Within DFT-r2SCAN, Hf<sub>2</sub>ZnN (Cmcm) is found to have a total magnetic moment per atom of 0.00 μB per atom.
Within DFT-r2SCAN, TlAlO<sub>2</sub> (R-3c) is found to have a cell volume per atom of 14.9 A^3/atom. Experimentally, TlAlO2 (R-3m) has a volume of 14.90 Å³/atom (diffraction).
ordered Cs<sub>1.5</sub>Li<sub>1.5</sub>Sb (R-3m) was studied in DFT-r2SCAN, where its total magnetic moment per atom equals 0.00 μB per atom.
Within DFT-HSE06, K<sub>2</sub>BaNb<sub>2</sub>O<sub>7</sub> (I4/mmm) is found to have a calculated minimum direct band gap of 3.23 eV.
Within DFT-r2SCAN, Ti4C3N (Pm-3m) is found to have a phonon-limited resistivity at 300 K along the most conductive direction (r2SCAN) of 15.19 uOhm cm, a ratio of the largest to the smallest principal resistivity calculated with r2SCAN of 1, a Ziman resistivity ρ<sub>e</sub>-ph at T = 77 K (r²SCAN) of 0.70 uOhm cm, a temperature coefficient of resistivity (TCR) due to electron-phonon scattering at 300 K of 0.51 % per K, a τ<sub>Drude</sub> (300 K, r2SCAN) of 13.9 fs and an intraband plasma energy at the r2SCAN level of 4.82 eV.
InNb<sub>2</sub>CS<sub>2</sub> (P-3m1) was studied in r2SCAN+rVV10, where its ħω_p (minimum over directions) equals 1.17 eV, its maximum plasma frequency over all directions equals 5.95 eV, its r.m.s. velocity on the Fermi surface equals 6.88 10⁵ m/s, its electron mean free path–resistivity product λρ_0 equals 16.3 10⁻¹⁶ Ω m², its resistivity × electron MFP, best axis equals 11.3 10⁻¹⁶ Ω m² and its product of bulk resistivity and mean free path along the least favourable axis equals 159.3 10⁻¹⁶ Ω m².
Within DFT-r2SCAN, HfTaZn<sub>4</sub> (F-43m) is found to have a cell volume per atom of 15.3 A^3/atom.
NaSrSn<sub>2</sub>P<sub>2</sub> (P4mm) was studied in r2SCAN+rVV10, where its cell volume per atom equals 27.5 A^3/atom.
Within DFT-r2SCAN, YSiB (P-6m2) is found to have a cell volume per atom of 15.1 A^3/atom.
Within r2SCAN+rVV10, V<sub>2</sub>O<sub>5</sub> (C2/m) is found to have a cell volume per atom of 12.5 A^3/atom. Experimentally, V2O5 (Pmmn) has a volume of 12.80 Å³/atom (292 K, diffraction).
CuCd2I5 (Cmcm) was studied in r2SCAN+rVV10, where its m*<sub>DOS</sub>,e equals 1.20 m0, its minimum directional electron effective mass equals 0.59 m0, its electron effective mass in the heaviest direction equals 1.08 m0, its energy of the next band above the CBM at the same k-point, relative to the CBM equals 0.37 eV, its hole DOS mass equals 4.97 m0 and its effective hole mass m<sub>h</sub>* along the direction of smallest mass equals 0.57 m0.
BaMgGe (Pnma) was studied in DFT-HSE06, where its calculated minimum direct band gap equals 0.35 eV.